DSH predicts that tetragonal zircon BiVO4 (I41/amd) has a calculated energy band gap of 4.70 eV.

BEEF-vdW gives the (010) surface of CoCu5Al4 (C2/m) (7.9 Å film) a calculated energy band gap of 0.00 eV.

DFT-r2SCAN predicts that the Nb₄TaCN₄ (110) surface (I4mm, tetragonal) (6.6 Å thick layer) has a calculated energy band gap of 0.00 eV.

DFT-r2SCAN gives Pt3AgGa2 (P4/mmm) a calculated energy band gap of 0.00 eV.

HSE12 gives PtRbCsC₂ (P3m1, trigonal) a calculated energy band gap of 2.18 eV.

DFT-HSE06 predicts that MgCd2SSe2 (Cmc21) has a calculated energy band gap of 2.40 eV.

DFT-r2SCAN predicts that Y6Cu4AgAu (I4/mmm) has a calculated energy band gap of 0.00 eV.

DFT-HSE06 predicts that the InAg₈ (001) surface (I4/mmm, tetragonal) (6.2 Å thick layer) has a calculated energy band gap of 0.00 eV.

TM predicts that the Zn₂Mo₃N (001) surface (P4₁32, cubic) (10.1 Å thick layer) has a calculated energy band gap of 0.00 eV.

TM gives the (110) surface of IrRh2Pt (P4/mmm) (5.7 Å film) a calculated energy band gap of 0.00 eV.

r²SCAN+rVV10 predicts that an atomically thin sheet of CrV₃Se₈ (R3̄m, rhombohedral) (2-layer-thick film) has a calculated energy band gap of 0.00 eV.

HSE06+D3 gives an atomically thin sheet of TaScS₄ (P2/m, monoclinic) (2-layer-thick film) a calculated energy band gap of 0.78 eV.

mBEEF predicts that the (11-20) surface of Rb4BeP2 (R-3m) (14.4 Å film) has a calculated energy band gap of 0.65 eV.

DFT-PBEsol gives the (110) surface of Ta3Pt4 (I4/mmm) (7.1 Å film) a calculated energy band gap of 0.00 eV.

In experiments on SnPd2Sc (Fm-3m), the band gap is 0 eV (a metal, no gap). DFT-HSE06 gives full-Heusler SnPd₂Sc a calculated energy band gap of 0.00 eV.

TASK gives ZnAg₂Ca₃ (P4/mmm, tetragonal) a calculated energy band gap of 0.00 eV.